monoclinic Cu2 S3 Zr1 (C2/m, No. 12) by DFT-r2SCAN (remark: without LO-TO splitting) -> maximum zone-center phonon frequency (no LO-TO splitting) 362 cm⁻¹
NiGa2S4 (C2/m) by BEEF-vdW -> heat of formation -0.6 eV atom⁻¹
trigonal Ca3 Fe1 Nb2 O9 (P3̄m1, No. 164) by DFT-PBEsol -> average volume per atom 12 Å³ per atom
monoclinic Bi1 Cd3 Cl1 I2 (Pm, No. 6) by MACE-MPA-0 (machine-learned potential) (remark: doubtful: it relaxed to a cell whose proportions differ from the given one's by over 8%) -> heat of formation -0.6 eV atom⁻¹
orthorhombic La1 Si2 Y1 (Amm2, No. 38), constrained to the CaLaSi₂ lattice by DFT-HSE06 -> calculated energy gap 0.0 eV
trigonal As2 Bi1 Y3 (P3̄m1, No. 164), +0.8% (0001) biaxial strain by DFT-PBEsol -> density of states N(E) averaged over approximately E_F ± 0.2 eV 0.223 states/eV per atom, energy relative to the unstrained structure 1.087 meV per atom, mean biaxial stress (tension positive) 0.848 GPa
tetragonal Al2 Cu1 Ta1 (P4/mmm, No. 123) by MS1 -> density of states N(E) averaged over approximately E_F ± 0.2 eV 0.261 states/eV per atom, avg. Fermi velocity v_F 6.513 10⁵ m/s
RbNaMg2Bi2 (P4mm) by SG4 -> Hill shear modulus 9.07 GPa, Young's modulus E in the Hill approximation 22.98 GPa, elastic stiffness c11 49.62 GPa, elastic stiffness c12 5.74 GPa, elastic stiffness c13 9.91 GPa, elastic stiffness c33 15.71 GPa
orthorhombic Ba2 Bi3 P1 Zn4 (C222, No. 21) by r²SCAN+SOC (remark: doubtful) -> density of states N(E) averaged over approximately E_F ± 0.2 eV 0.252 states/eV per atom
Na2TlPSe4 (I-42m) by r²SCAN+SOC -> heat of formation -0.7 eV atom⁻¹
hexagonal I1 Li1 O3 (P6₃, No. 173), pressurized to 5 GPa by DFT-PBEsol -> average volume per atom 12 Å³ per atom [measured: I1 Li1 O3 (P63) at ambient pressure: volume 13.44 Å³/atom (diffraction)]
tetragonal Al1 Cu1 Se4 Sn1 (I4̄, No. 82), +2% (001) biaxial strain by DD-RSH-CAM -> calculated energy gap 2.2 eV [measured: unstrained Al1 Cu1 Se4 Sn1 (tetragonal): band gap 1.9 eV]
n = 3 Ruddlesden–Popper Sr₄Ti₃O₁₀, -0.8% (110) biaxial strain by DFT-r2SCAN -> static k value 341 [measured: unstrained Sr4Ti3O10 (I4/mmm): static permittivity 76.1 (ceramic, at 2.2 GHz)]
tetragonal Ga2 S2 Te1 (I4₁md, No. 109) by DFT-r2SCAN (remark: doubtful: two programs disagree under PBEsol) -> unit-cell edge length c 10.22 Å, ⟨d_NN⟩ 2.349 Å
RbMg4Sb3 (P4/mmm), at 4 GPa by DFT-r2SCAN -> calculated energy gap 0.8 eV
rhombohedral ordered Si₀.₅Ge₀.₂₅Sn₀.₂₅ (R3̄m, No. 166) by HISS (remark: doubtful) -> calculated energy gap 0.7 eV
NbIrZn (P-6m2) by GAM -> heat of formation -0.2 eV atom⁻¹
monoclinic Na1 S2 Tl1 Zn1 (C2/m, No. 12), constrained to the NaTlCdS₂ lattice by DFT-PBEsol (remark: without LO-TO splitting) -> maximum zone-center phonon frequency (no LO-TO splitting) 270 cm⁻¹
rhombohedral As1 Cs1 Na2 (R3m, No. 160), constrained to the CsNa₂P lattice by revTPSS (remark: doubtful: the gap is so narrow that the bands may be crossed or inverted) -> calculated smallest direct gap 0.109 eV
NaLaSe2 (R-3m) by HSE06@PBE -> calculated energy gap 2.9 eV
MgIn2O4 (Imma) by DFT-PBEsol -> average volume per atom 13 Å³ per atom
MoAs2 (C2/m), +4.5% uniaxial strain along [001] by DFT-r2SCAN -> average volume per atom 17 Å³ per atom [measured: unstrained MoAs2 (C2): volume 16.77 Å³/atom (diffraction)]
tetragonal ordered Sc₀.₂₅In₀.₂₅Al₀.₅N (P4̄m2, No. 115), pressurized to 2.5 GPa by DD-r²SCANH -> calculated energy gap 3.6 eV
tetragonal ordered Sr₀.₅Ca₁.₅Li (P4mm, No. 99) by PET-MAD-S 1.6 (machine-learned potential) -> heat of formation 0.0 eV atom⁻¹
cubic Ag1 Ca2 Sn1 (Fm3̄m, No. 225) by PET-OMAD-S (machine-learned potential) -> incompressibility 41 GPa
rhombohedral I2 K1 Tl1 (R3m, No. 160), +4.5% axial strain along [112̄0] at fixed cross-section by DFT-PBEsol (remark: without LO-TO splitting) -> maximum zone-center phonon frequency (no LO-TO splitting) 100 cm⁻¹
monoclinic Al1 Ba2 Te4 (P2₁/m, No. 11) by HISS -> calculated energy gap 0.0 eV
orthorhombic ordered In₀.₂Al₀.₈N (Imm2, No. 44), -3% (001) biaxial strain by DFT-PBEsol (remark: without LO-TO splitting) -> maximum zone-center phonon frequency (no LO-TO splitting) 803 cm⁻¹
tetragonal Ga1 Ge1 K1 S4 (I4̄, No. 82) by DFT (LDA) -> calculated smallest direct gap 2.818 eV
trigonal Ba3 O9 Sr1 Ta2 (P3̄m1, No. 164), +1% (0001) biaxial strain by DFT-r2SCAN -> average volume per atom 16 Å³ per atom [measured: unstrained Ba3 O9 Sr1 Ta2 (P63/mmc): volume 16.34 Å³/atom (diffraction)]
monoclinic ordered LiGaSe₁.₅Te₀.₅ (C2, No. 5), +1% (010) biaxial strain by DFT-PBEsol -> static k value 9
trigonal Pd1 Rh1 (P3m1, No. 156) by DFT-HSE06 -> calculated energy gap 0.0 eV